Simulation summary

| Crystal | Symmetry | System | Theory | Remark | Result | measured |
|---|---|---|---|---|---|---|
| W$_4$SSe$_7$ | P3m1 | ε$_{biax}$ = +2.4% in the (0001) plane | rev-vdW-DF2 | - | perpendicular strain ε$_⊥$ along the (0001) normal -1.049 % | - |
| chromium oxybromide | - | sheet, constrained to the CrOCl lattice | HSE06 | - | IP 6.91 eV | - |
| CuIn4GaS8 | F-43m | - | LDA | - | mean atomic volume 20.5 Å³ per atom | - |
| Ba$_2$ZrTiO$_6$ | Pmm2 | pressure: 12 GPa | r2SCAN+D3(BJ)-ATM | - | calculated bandgap energy 2.75 eV | Ba2ZrTiO6 (alloy, Pm-3m) at ambient pressure: band gap = 3.3 eV (diffuse reflectance) |
| In3AlN2Sb2 | Pmm2 | -1.6% uniaxial strain along [010] | PBEsol | - | mean atomic volume 21.9 Å³ per atom | - |
| hafnium oxide | Pca2$_1$ | - | PBE | - | calculated bandgap energy 4.46 eV | HfO2 (phase not stated): band gap = 5.8 eV (approximate value) |
| tin(II) iodide | - | sheet | PBE | - | average two-dimensional elastic modulus E$_{2D}$ 14.67 N/m | - |
| TiCrAlC | P$\bar{3}$m1 | ε$_{biax}$ = +2% in the (0001) plane | PBEsol | - | near-Fermi-level density of states (DOS, window half-width ≈ 0.2 eV) 0.473 states/eV per atom | - |
| gallium vanadate | Cmmm | - | MS2 | doubtful: it includes the strain energy of another functional's geometry | E$_f$ -2.18 eV atom⁻¹ | - |
| NiCuAl$_2$ | P2/m | - | EAM (force field) | doubtful: it relaxed to a cell whose proportions differ from the given one's by over 8% | K$_0$ 85 GPa | - |
| anti-CdCl2-type cesium oxide | R$\bar{3}$m | - | HSE06@PBE | - | calculated direct gap E$_g$,dir 2.939 eV | smallest direct gap = 2.2 eV (powder, 4.2 K, optical absorption) |
| Zn2CdTe3 | Cmc21 | - | Stillinger-Weber (force field) | without LO-TO splitting | highest Γ-point phonon frequency 273 cm-1 | - |
| HgInGaTe$_4$ | I$\bar{4}$ | ε$_{biax}$ = +1.5% in the (001) plane | PBE | - | directionally averaged hole effective mass (harmonic mean) 0.169 mₑ; total energy per atom referenced to zero strain 1.272 meV per atom; mean in-plane stress σ$_∥$ (positive = tensile) 0.376 GPa | - |
| RuCo2NiSi8 | R3m | at 5 GPa | PET-OMAD-S (machine-learned potential) | - | mean atomic volume 12.8 Å³ per atom | - |
| Eu$_2$Cu$_9$Co$_3$As$_7$ | P$\bar{6}$ | - | PBE+U | - | E$_f$ -0.20 eV atom⁻¹ | - |
| magnesium aluminate spinel | Fd$\bar{3}$m | - | LDA | - | directionally averaged hole effective mass (harmonic mean) 2.442 mₑ | - |
| MgZn$_2$O$_3$ | Cm | ε$_{biax}$ = -1% in the (010) plane | PBE | - | calculated bandgap energy 1.42 eV | MgZn2O3 (alloy, P63mc): band gap = 3.99 eV (film, optical transmission) |
| orthorhombic zinc silicon nitride | Pna2$_1$ | uniaxial [100] strain of +1.5% | PBE | - | directionally averaged hole effective mass (harmonic mean) 1.155 mₑ; total energy per atom referenced to zero strain 2.018 meV per atom; stress along the uniaxial loading direction (positive for tension) 4.540 GPa | - |
| niobium monohydride | I4/mmm | ε$_{biax}$ = +0.75% in the (001) plane | LDA | - | near-Fermi-level density of states (DOS, window half-width ≈ 0.2 eV) 0.516 states/eV per atom; Fermi-surface average of v$_F$ 4.923 10⁵ m/s | - |
| BaSnP2O8 | C2/m | -3% uniaxial strain along [010] | PBE | - | electron effective mass 0.69 mₑ | - |
| Mo$_2$SeTe$_3$ | P$\bar{6}$m2 | - | rev-vdW-DF2 | - | calculated bandgap energy 0.35 eV | - |
| rhombohedral KAsF6 | R-3 | +3% uniaxial strain along [11-20] | PET-MAD-S 1.6 (machine-learned potential) | - | total energy per atom referenced to zero strain 1.324 meV per atom; stress along the uniaxial loading direction (positive for tension) 0.975 GPa | - |
| Hf$_3$NbO$_8$ | I$\bar{4}$2m | uniaxial [001] strain of -1.5% | MACE-MPA-0 (machine-learned potential) | - | mean atomic volume 11.1 Å³ per atom | - |
| GeSb$_2$Se$_4$ | I$\bar{4}$m2 | - | LAK | - | mean atomic volume 27.7 Å³ per atom | - |